Computed values

hexagonal GeO2, -1.5% uniaxial strain parallel to [1-100]
functional: PBEsol
volume: 13.5 Å³/atom
experiment: unstrained GeO2 (P3221): volume = 13.53 Å³/atom (diffraction)

NbTiO4 in I-4m2, #119, -0.75% uniaxial strain parallel to [100]
functional: MACE-MPA-0 (machine-learned potential)
volume: 12.5 Å³/atom

CoRh in Fd-3m, #227
functional: PBE
volume: 12.8 Å³/atom

CoTb4P in P4/mcc, #124
functional: PBE
volume: 24.1 Å³/atom